We ran PET-OMAD-S+D3(BJ) (machine-learned potential) on ordered Sc0.4In0.2Al0.4N in Cm and found that its shear modulus (Hill average) is 144.1 GPa, its Young's modulus (Hill average) is 349.4 GPa, its Poisson's ratio (Hill average) is 0.212, its longitudinal speed of sound in a polycrystal is 8.550 km/s, its transverse speed of sound in a polycrystal is 5.166 km/s and its elastic Debye temperature is 786.3 K. We ran MACE-MPA-0 (machine-learned potential) on Ta2W2CN3 in P3m1 and found that its shear modulus (Hill average) is 124.3 GPa, its Young's modulus (Hill average) is 333.5 GPa, its elastic constant C11 is 548.4 GPa, its elastic constant C12 is 256.2 GPa, its elastic constant C13 is 227.7 GPa and its elastic constant C33 is 633.7 GPa. When Mg2CdCu3O6 in Cm is calculated with MACE-MPA-0 (machine-learned potential), the shear modulus (Hill average) is 23.41 GPa, the Young's modulus (Hill average) is 65.43 GPa, the highest zone-centre vibration of the computed cell is 509.1 cm⁻¹, the Poisson's ratio (Hill average) is 0.397, the longitudinal speed of sound in a polycrystal is 5.298 km/s and the transverse speed of sound in a polycrystal is 2.186 km/s. We ran PET-MAD-S 1.6 (machine-learned potential) on GaAlNP in R3m and found that its shear modulus (Hill average) is 54.01 GPa, its Young's modulus (Hill average) is 136.9 GPa, its elastic constant C11 is 162.4 GPa, its elastic constant C12 is 55.99 GPa, its elastic constant C13 is 51.30 GPa and its elastic constant C33 is 257.6 GPa. We ran SevenNet-0 (machine-learned potential) on YLuSc2O6 in R3 and found that its shear modulus (Hill average) is 67.39 GPa, its Young's modulus (Hill average) is 171.9 GPa, its elastic constant C11 is 276.9 GPa, its elastic constant C12 is 114.3 GPa, its elastic constant C13 is 63.36 GPa and its elastic constant C33 is 168.4 GPa. We ran SevenNet-0 (machine-learned potential) on PdPt3 in Pm-3m and found that its shear modulus (Hill average) is 48.89 GPa, its Young's modulus (Hill average) is 136.2 GPa, its highest zone-centre vibration of the computed cell is 131.8 cm⁻¹, its energy of mixing from Pd and Pt in the Fm-3m structure is -29.87 meV/atom, its Poisson's ratio (Hill average) is 0.394 and its longitudinal speed of sound in a polycrystal is 3.894 km/s. When PdNiBi2 in P-3m1 is calculated with MACE-MPA-0 (machine-learned potential), the shear modulus (Hill average) is 30.21 GPa, the Young's modulus (Hill average) is 80.48 GPa, the elastic constant C11 is 116.7 GPa, the elastic constant C12 is 69.09 GPa, the elastic constant C13 is 58.11 GPa and the elastic constant C33 is 114.9 GPa. We ran MACE-MPA-0 (machine-learned potential) on ordered Mg0.5Zn0.5GeO3 in R3 and found that its shear modulus (Hill average) is 72.69 GPa, its Young's modulus (Hill average) is 189.2 GPa, its elastic constant C11 is 324.0 GPa, its elastic constant C12 is 133.6 GPa, its elastic constant C13 is 74.47 GPa and its elastic constant C33 is 246.3 GPa. When W2MoGe3Si3 in Cm is calculated with PET-MAD-S 1.6 (machine-learned potential), the shear modulus (Hill average) is 151.9 GPa, the Young's modulus (Hill average) is 358.1 GPa, the Poisson's ratio (Hill average) is 0.179, the longitudinal speed of sound in a polycrystal is 6.239 km/s, the transverse speed of sound in a polycrystal is 3.901 km/s and the elastic Debye temperature is 528.9 K. We ran PET-OMat-S (machine-learned potential) on Pd6GeSi2 in P-62m and found that its shear modulus (Hill average) is 36.70 GPa, its Young's modulus (Hill average) is 102.5 GPa, its elastic constant C11 is 212.7 GPa, its elastic constant C12 is 159.7 GPa, its elastic constant C13 is 153.4 GPa and its elastic constant C33 is 161.1 GPa. We ran MACE-MPA-0 (machine-learned potential) on Ge3SSeTe in P3m1 and found that its shear modulus (Hill average) is 11.52 GPa, its Young's modulus (Hill average) is 30.63 GPa, its elastic constant C11 is 78.83 GPa, its elastic constant C12 is 25.93 GPa, its elastic constant C13 is 24.25 GPa and its elastic constant C33 is 23.15 GPa. We ran EAM (force field) on CoAg in P-6m2 and found that its shear modulus (Hill average) is 45.85 GPa, its Young's modulus (Hill average) is 124.3 GPa, its elastic constant C11 is 226.0 GPa, its elastic constant C12 is 130.1 GPa, its elastic constant C13 is 95.93 GPa and its elastic constant C33 is 202.2 GPa. When MgCdZnO3 in Cmc21 is calculated with PBE, the shear modulus (Hill average) is 32.63 GPa and the Young's modulus (Hill average) is 88.90 GPa. When CuAgBr2 in P-4m2 is calculated with PBEsol, the shear modulus (Hill average) is 6.84 GPa, the Young's modulus (Hill average) is 19.51 GPa, the Poisson's ratio (Hill average) is 0.426, the longitudinal speed of sound in a polycrystal is 3.112 km/s, the transverse speed of sound in a polycrystal is 1.116 km/s and the elastic Debye temperature is 129.0 K. When ordered GeSn0.5Si1.5N4 in Pm is calculated with SevenNet-l3i5+D3(BJ) (machine-learned potential), the shear modulus (Hill average) is 72.90 GPa, the Young's modulus (Hill average) is 185.5 GPa, the highest zone-centre vibration of the computed cell is 983.4 cm⁻¹ and the energy of mixing from GeSi2N4 and GeSn2N4 in the Pm structure is 90.27 meV/atom. We ran PET-OMat-S (machine-learned potential) on ordered Hf0.125Zr0.875Si in C2 and found that its shear modulus (Hill average) is 85.97 GPa, its Young's modulus (Hill average) is 213.9 GPa, its highest zone-centre vibration of the computed cell is 393.7 cm⁻¹ and its energy of mixing from ZrSi and HfSi in the Cmcm structure is -0.824 meV/atom. We ran MACE-MPA-0 (machine-learned potential) on MnZnTe2 in P-3m1 and found that its shear modulus (Hill average) is 10.35 GPa, its Young's modulus (Hill average) is 28.98 GPa, its elastic constant C11 is 65.57 GPa, its elastic constant C12 is 41.37 GPa, its elastic constant C13 is 37.25 GPa and its elastic constant C33 is 71.92 GPa. We ran SevenNet-0 (machine-learned potential) on HfZrTiN3 in P3m1 and found that its shear modulus (Hill average) is 106.7 GPa, its Young's modulus (Hill average) is 282.8 GPa, its elastic constant C11 is 410.9 GPa, its elastic constant C12 is 195.3 GPa, its elastic constant C13 is 217.9 GPa and its elastic constant C33 is 347.7 GPa. When YSc2In3N6 in C2/m is calculated with MACE-MPA-0+D3(BJ) (machine-learned potential), the shear modulus (Hill average) is 116.5 GPa, the Young's modulus (Hill average) is 289.2 GPa, the Poisson's ratio (Hill average) is 0.241, the longitudinal speed of sound in a polycrystal is 7.130 km/s, the transverse speed of sound in a polycrystal is 4.165 km/s and the elastic Debye temperature is 592.4 K. We ran SevenNet-l3i5 (machine-learned potential) on Zr3Cu2Pd2Si2 in Amm2 and found that its shear modulus (Hill average) is 44.30 GPa, its Young's modulus (Hill average) is 120.4 GPa, its highest zone-centre vibration of the computed cell is 326.5 cm⁻¹ and its energy of mixing from Zr3Cu4Si2 and Zr3Pd4Si2 in the P31m structure is -31.28 meV/atom. When Rb4F2BrCl in P4/m is calculated with r²SCAN, the shear modulus (Hill average) is 9.24 GPa, the Young's modulus (Hill average) is 23.47 GPa and the highest zone-centre vibration of the computed cell is 229.2 cm⁻¹. When Zr2CoFeIn in Cmmm is calculated with PET-OMat-S (machine-learned potential), the shear modulus (Hill average) is 53.40 GPa, the Young's modulus (Hill average) is 140.2 GPa and the highest zone-centre vibration of the computed cell is 280.8 cm⁻¹. When zinc-blende CdTe is calculated with r²SCAN, the shear modulus (Hill average) is 14.08 GPa, the Young's modulus (Hill average) is 37.84 GPa, the elastic constant C11 is 51.59 GPa, the elastic constant C12 is 34.71 GPa, the elastic constant C44 is 19.85 GPa and the Poisson's ratio (Hill average) is 0.344. When CdTe (F-43m) is measured, the shear modulus is 14.2 GPa, the Young's modulus is 36.5 GPa (polycrystal, 298 K, hot-pressed Irtran), the C11 is 56.2 GPa (zinc blende, 77 K), the C12 is 36.5 GPa (single crystal, 293 K, ultrasonic), the C44 is 20.2 GPa (at room temperature, on a single crystal) and the Poisson's ratio is 0.4. We ran optB88-vdW on CdAsSe3 in R-3 and found that its shear modulus (Hill average) is 15.96 GPa, its Young's modulus (Hill average) is 41.23 GPa, its elastic constant C11 is 75.74 GPa, its elastic constant C12 is 29.55 GPa, its elastic constant C13 is 18.19 GPa and its elastic constant C33 is 36.98 GPa. When Hf4ZrCN4 in R3m is calculated with MACE-MPA-0 (machine-learned potential), the shear modulus (Hill average) is 150.0 GPa, the Young's modulus (Hill average) is 379.6 GPa, the elastic constant C11 is 467.2 GPa, the elastic constant C12 is 167.0 GPa, the elastic constant C13 is 179.8 GPa and the elastic constant C33 is 435.1 GPa. We ran PET-MAD-S 1.6 (machine-learned potential) on Sn2Sc2Te5 in Cm and found that its shear modulus (Hill average) is 23.25 GPa, its Young's modulus (Hill average) is 57.51 GPa, its highest zone-centre vibration of the computed cell is 207.7 cm⁻¹, its Poisson's ratio (Hill average) is 0.237, its longitudinal speed of sound in a polycrystal is 3.470 km/s and its transverse speed of sound in a polycrystal is 2.038 km/s. When PbSn2SSe2 in P-3m1 is calculated with PET-OMat-S (machine-learned potential), the shear modulus (Hill average) is 23.37 GPa, the Young's modulus (Hill average) is 60.50 GPa, the elastic constant C11 is 77.99 GPa, the elastic constant C12 is 27.98 GPa, the elastic constant C13 is 40.41 GPa and the elastic constant C33 is 67.31 GPa. When VNbO4 in Imm2 is calculated with PET-OMat-S (machine-learned potential), the shear modulus (Hill average) is 22.58 GPa, the Young's modulus (Hill average) is 63.17 GPa, the Poisson's ratio (Hill average) is 0.399, the longitudinal speed of sound in a polycrystal is 6.657 km/s, the transverse speed of sound in a polycrystal is 2.731 km/s and the elastic Debye temperature is 344.9 K. We ran PET-OMat-S (machine-learned potential) on Au2As3 in C2/m and found that its shear modulus (Hill average) is 17.80 GPa, its Young's modulus (Hill average) is 48.74 GPa, its highest zone-centre vibration of the computed cell is 248.3 cm⁻¹, its Poisson's ratio (Hill average) is 0.369, its longitudinal speed of sound in a polycrystal is 3.108 km/s and its transverse speed of sound in a polycrystal is 1.415 km/s. When Hg2PI in R3m is calculated with vdW-DF-cx, the shear modulus (Hill average) is 6.59 GPa, the Young's modulus (Hill average) is 18.57 GPa, the elastic constant C33 is 48.05 GPa and the elastic constant C44 is 1.37 GPa. We ran PBE on ordered SrTe0.75Se0.25 in Pm-3m and found that its shear modulus (Hill average) is 23.58 GPa, its Young's modulus (Hill average) is 58.09 GPa, its Poisson's ratio (Hill average) is 0.232, its longitudinal speed of sound in a polycrystal is 3.814 km/s, its transverse speed of sound in a polycrystal is 2.253 km/s and its elastic Debye temperature is 224.4 K. When diamond cubic Si is calculated with PBE, the shear modulus (Hill average) is 62.12 GPa, the Young's modulus (Hill average) is 151.1 GPa, the elastic constant C11 is 152.6 GPa, the elastic constant C12 is 56.73 GPa, the elastic constant C44 is 73.88 GPa and the Poisson's ratio (Hill average) is 0.216. Measurements on it find a shear modulus of 65.97 GPa (298 K, quasi-isotropic), a Young's modulus of 160 GPa (roughly), a C11 of 166 GPa (diamond, ultrasonic wave propagation), a C12 of 63.5 GPa (single crystal, fitted to measured unstressed surface wave velocities, acoustic microscopy SAW velocities), a C44 of 79.6 GPa (diamond, single crystal, pure) and a Poisson's ratio of 0.28 (298 K).